formula, space group, case, measured, functional, computed band gap E_g [eV]
W₂MoTaCN₃, "P3m1, No. 156", -, -, DFT (PBE), 0.0
TiHfO₄, "P4̄2₁m, No. 113", -, "TiHfO4 (orthorhombic, Pbcn): optical gap 3.42 eV (nanostructure, nanocrystalline sputtered film, allowed indirect transition, optical transmission)", DFT (LDA), 2.4
(101̄0) delafossite ScCuO₂ surface, "R3̄m, No. 166", 4.6 Å thick, "bulk ScCuO2 (3-layer polytype, R-3m): optical gap 3.88 eV (powder, UV-vis absorption spectra)", DFT (PBEsol), 0.0
LiC, "Immm, No. 71", -, -, HSE06@PBE, 4.7
HZn₂AsO₅, "P1̄, No. 2", -, -, DFT (r2SCAN), 3.1
Sc₂O₃, "R3̄, No. 148", -, Sc2O3 (Ia-3): band gap 6.0 eV (approximate), DFT (PBEsol), 4.1
HfTiSi4, Amm2, "(010) surface, 7.2 Å film", -, DFT (LDA), 0.0
(112̄0) ZnHgO₂ surface, "P3m1, No. 156", 6.8 Å thick, -, DFT (PBEsol), 1.2
(001) AlScN₂ surface, "I4₁/amd, No. 141", 8.4 Å thick, -, WC, 1.3
alpha-GeSe, Pnma, "sheet, 4 layers", "GeSe (Pnma): band gap 1.26 eV (nanostructure, 4 layers, diffuse reflectance)", HSE06@PBE, 1.3
AlScO₃, "R32, No. 155", -, -, HSEsol, 6.3
hexagonal MoP, -, -, "band gap 0 eV (a metal, no gap)", DFT (r2SCAN), 0.0